1. antimony trifluoride (Ama2): r2SCAN0 calculated minimum direct energy gap 7.42 eV
2. alpha-iron orthosilicate: r2SCAN+U calculated minimum direct energy gap 2.57 eV
3. Ta2Ba3Se9 (P21/c): r2SCANh calculated minimum direct energy gap 2.07 eV; vs measured: band gap = 1.6 eV (monoclinic Ba3TM2Se9 type, powder, 298 K, UV-vis diffuse reflectance)
4. TlPbI3 (Cmcm): RPBE calculated minimum direct energy gap 2.43 eV; vs measured: band gap = 2.3 eV
5. spinel cadmium chromium selenide (Fd-3m): r2SCAN0 calculated minimum direct energy gap 2.68 eV; vs measured: band gap = 1.16 eV (20 K)
6. boron carbide (Cm): HSE06 calculated minimum direct energy gap 4.16 eV; vs measured: B4C (R-3m): band gap = 2.09 eV (optical measurements)
7. HgSb4S8 (C2/c): LAK calculated minimum direct energy gap 2.30 eV
8. FeI2 (P-3m1): HSEsol calculated minimum direct energy gap 2.90 eV
9. cyanospinel potassium zinc cyanide: r2SCANh calculated minimum direct energy gap 7.59 eV
10. orthorhombic tantalum(V) nitride, single point on the r2SCAN geometry: DD-RSH-CAM with spin-orbit coupling calculated minimum direct energy gap 2.58 eV
11. RbTi2P3O12 (R-3c): HSE06+D3 calculated minimum direct energy gap 4.62 eV
12. KSi2P3 (C2/c): r2SCAN calculated minimum direct energy gap 1.33 eV